| compound | functional | U spin moment [μ_B] | measured |
|---|---|---|---|
| rock-salt uranium mononitride | PBE | 1.04 | ordered moment = 0.75 μB (rocksalt, for U, neutron diffraction) |
| L12 uranium trialuminide | BEEF-vdW | 2.29 | - |